Task: estimate the EAM (force field) result for WMo7 (P2/m) (+0.8% biaxial strain in the (100) plane).
Answer: average volume per atom 15.8 Å^3/atom

Q: What does rSCAN give for InSb-I?
A: The average volume per atom is 35.0 Å^3/atom.
As measured, it has a volume of 34.12 Å³/atom (diffraction).

Task: estimate the BLYP result for Ga₃AsSb₂ (Imm2, No. 44) (under uniaxial strain of -0.5% in the [010] direction).
Answer: average volume per atom 30.0 Å^3/atom

Q: What does MACE-MPA-0 (machine-learned potential) give for FeCr₂S₂Se₂ (C2/m, No. 12)?
A: The average volume per atom is 17.8 Å^3/atom.

Q: What does GFN1-xTB (tight binding) give for HfSi₅N₈ (R-3m, No. 166)?
A: The average volume per atom is 9.4 Å^3/atom.

Q: What does rev-vdW-DF2 give for PdReTe₄ (P-3m1, No. 164)?
A: The average volume per atom is 25.3 Å^3/atom.

Task: estimate the SevenNet-l3i5 (machine-learned potential) result for Cr₃NiBi₄ (P-3m1, No. 164).
Answer: average volume per atom 23.0 Å^3/atom

Q: What does MACE-MPA-0 (machine-learned potential) give for SrAl₂Si₂ (P-3m1, No. 164)?
A: The average volume per atom is 22.6 Å^3/atom.

Q: What does PBEsol give for Cs₂HgBiF₆ (Fm-3m, No. 225)?
A: The average volume per atom is 21.9 Å^3/atom.

Q: What does PBE+D3(BJ) give for Hf₄S₃Se₃Te₂ (Pm, No. 6)?
A: The average volume per atom is 24.9 Å^3/atom.

Q: What does CHGNet 0.3.0+D3(BJ) (machine-learned potential) give for rock salt NaBr (Fm-3m, No. 225) (under 1.5 GPa pressure)?
A: The average volume per atom is 23.9 Å^3/atom.
When NaBr (Fm-3m) at ambient pressure is measured, the volume is 26.64 Å³/atom (diffraction).

Task: estimate the LDA result for CLYC (Cs₂LiYCl₆) (under uniaxial strain of -2.4% in the [001] direction).
Answer: average volume per atom 25.7 Å^3/atom
In experiments on unstrained Cs2LiYCl6 (Fm-3m), the volume is 28.82 Å³/atom (diffraction).

Task: estimate the PBE+D3(BJ) result for YScO₃ (P3m1, No. 156).
Answer: average volume per atom 12.3 Å^3/atom

Task: estimate the MACE-MPA-0 (machine-learned potential) result for WSiC2 (P3m1) (+1.5% biaxial strain in the (0001) plane).
Answer: average volume per atom 11.7 Å^3/atom

Task: estimate the MACE-MPA-0 (machine-learned potential) result for rock-salt SnSb (Fm-3m) (+1% uniaxial strain along [001]).
Answer: average volume per atom 29.6 Å^3/atom
Experimentally, unstrained SnSb (Fm-3m) has a volume of 28.79 Å³/atom (diffraction).

Q: What does r2SCAN give for ordered Sc₀.₇₅Al₀.₂₅N (P4/mmm, No. 123)?
A: The average volume per atom is 10.8 Å^3/atom.

Task: estimate the r2SCAN+D3(BJ) result for InGa₆Sb₇ (Imm2, No. 44).
Answer: average volume per atom 29.2 Å^3/atom

Task: estimate the LDA result for MgNbO3 (Pm-3m).
Answer: average volume per atom 12.5 Å^3/atom

Q: What does PBEsol give for TiSi₂O₆ (C222, No. 21)?
A: The average volume per atom is 15.7 Å^3/atom.

Task: estimate the PBEsol result for Nb₄PtZn (C2/m, No. 12).
Answer: average volume per atom 16.7 Å^3/atom

Q: What does PET-OMat-S (machine-learned potential) give for Ga₅InP₄As₂ (Cm, No. 8)?
A: The average volume per atom is 22.7 Å^3/atom.

Task: estimate the PBE+D3(BJ) result for ordered ReS₁.₅Se₀.₅ (P-3m1, No. 164).
Answer: average volume per atom 17.2 Å^3/atom

Task: estimate the PBEsol result for Ru₂GaP (P2₁, No. 4).
Answer: average volume per atom 13.6 Å^3/atom

Task: estimate the vdW-DF2 result for Se (Pmma, No. 51) ((100) plane strained biaxially by -1.2%).
Answer: average volume per atom 26.5 Å^3/atom
Measurements on unstrained Se (P21/c) find a volume of 28.47 Å³/atom (173 K, diffraction).

Q: What does PBEsol give for Co₅Ni₃SiGe₃ (P3m1, No. 156) (under 4 GPa pressure)?
A: The average volume per atom is 10.9 Å^3/atom.

Q: What does PBEsol give for MgPd6Au (P4/mmm)?
A: The average volume per atom is 15.0 Å^3/atom.

Task: estimate the PBEsol result for wurtzite GaP.
Answer: average volume per atom 20.1 Å^3/atom
As measured, GaP (F-43m) has a volume of 20.24 Å³/atom (diffraction).

Task: estimate the SCAN result for AgTe₂Se (I4/mmm, No. 139) (under uniaxial strain of -4.5% in the [001] direction).
Answer: average volume per atom 24.9 Å^3/atom

Q: What does PBE+D3(BJ) give for TaMo₃S₆Se₂ (Pm, No. 6)?
A: The average volume per atom is 18.2 Å^3/atom.

Q: What does PBE+U give for Sr₂GdAs₆ (P2₁/c, No. 14)?
A: The average volume per atom is 27.2 Å^3/atom.

Q: What does PET-OMAD-S+D3(BJ) (machine-learned potential) give for HfGeO4 (I41/a) (+3% biaxial strain in the (001) plane)?
A: The average volume per atom is 10.5 Å^3/atom.
In the lab, unstrained HfGeO4 (I41/a) shows a volume of 10.34 Å³/atom (diffraction).

Task: estimate the PET-MAD-S 1.6 (machine-learned potential) result for PbSi₂Ge₃ (C222₁, No. 20).
Answer: average volume per atom 24.4 Å^3/atom